First-principles data

Crystal & Space group & Case & Method & Remark & Result & experiment \\
\hline
C$_{16}$H$_{30}$Si$_2$ & P$\bar{1}$, triclinic & under 1.5 GPa & r²SCAN+D3(BJ) & - & lowest optical phonon at the zone centre (negative if imaginary) 64.43 cm⁻¹ & - \\
CsCl-type FeAl & - & +0.8% isotropic strain within the (111) plane & r2SCAN & doubtful: the cell's symmetry or starting geometry may have kept it from a lower structure & density of states within about 0.2 eV of the Fermi level 0.810 states/eV per atom; mean Fermi velocity 4.107 10⁵ m/s; spin polarisation near the Fermi level -61.29 %; largest spin moment on one atom 2.198 μB; energy relative to the unstrained cell -19.84 meV/atom; mean in-plane stress, positive in tension -4.856 GPa & unstrained FeAl (Pm-3m): ordered moment 0 μB (for Fe) \\
InAl$_4$P$_4$As & I$\bar{4}$, tetragonal & - & HSE06 & - & formation energy -0.63 eV per atom & - \\
Hf$_2$CN & C2/m, monoclinic & - & r2SCAN & - & density of states within about 0.2 eV of the Fermi level 0.212 states/eV per atom & - \\